Formula  Space group  lab value  Theory  Remark  Theoretical band gap [eV]
CuC2N2H10Cl4  P21/c  -  HSE06  -  2.74
TaFeGe  Pnma  -  r2SCAN  -  0.00
Hf₅Te₄  I4/m  -  r2SCAN  -  0.00
Ba3CaP2Cl2  Cm  -  HSE06  -  1.91
SrCa(O2)2  C2/m  -  G0W0 with spin-orbit coupling  -  6.26
TaPd  P4/nmm  -  r2SCAN  -  0.00
CaCd2As2  P-3m1  -  r²SCAN+rVV10  -  0.79
Ag2Ga2Se3S  C2  -  r2SCAN  -  1.07
Ca₂NiTeO₆  P2₁/c  -  r²SCAN+U  -  3.28
CrP₂O₆  C2/c  -  HSE06  -  3.37
Sr₃Ga₂O₆  I4/mmm  -  HSE06  -  2.90
Ca5Sb3O  I4/mcm  -  HSE06  -  0.00
La₂CuFeO₆  P2₁/c  -  r2SCAN  -  0.11
SrPd₃O₄  Pm3̄n  band gap 0.22 eV (cubic NaPt3O4-type, ceramic, transport measurements)  HSE06 with spin-orbit coupling  -  0.24
Ga₄SnSb₂Se  I4̄2m  -  GW (G0W0@HSE06)  -  0.79
cubic barium stannate  Pm3̄m  band gap 3.1 eV (perovskite)  GW (G0W0@HSE06)  -  3.40
8H-silicon carbide  -  band gap 2.86 eV (8H, indirect, exciton gap)  GW (G0W0@HSE06)  -  3.22
TcFe3Si8  P4/mmm  -  r2SCAN  -  0.00
YTa₃O₉  P2₁/m  -  r2SCAN  -  3.91
Fe₄Ti₂O₉  P1  -  r²SCAN+U  -  0.99
PrMgRh  Pnma  -  r²SCAN+rVV10  4f levels left out  0.00
cesium ruthenate  Pnma  -  HSE06  -  2.68
LaNi₂Sn₂  P4/nmm  -  r2SCAN  -  0.00
Ag2ZnGeTe4  I-4  -  HSE06+D3  -  1.05
layered LiCoO2  R-3m  -  HSE06  -  4.24
CsY₂CuSe₄  Cmcm  -  an optimally tuned hybrid with spin-orbit coupling  -  2.37
Pd₂Au₃  Cmcm  -  r2SCAN  -  0.00
SiTeS  C2/m  -  HSE06  -  2.12
ordered ZnTe₀.₂Se₀.₈  I4̄m2  -  G0W0 with spin-orbit coupling  -  2.22
Sr6HfSe8  Fm-3m  -  r²SCAN+rVV10  -  2.47
Sc3Ga5O12  Ia-3d  -  HSE06  -  5.45
PrFe4B4  P42/n  -  r2SCAN  4f levels left out  0.00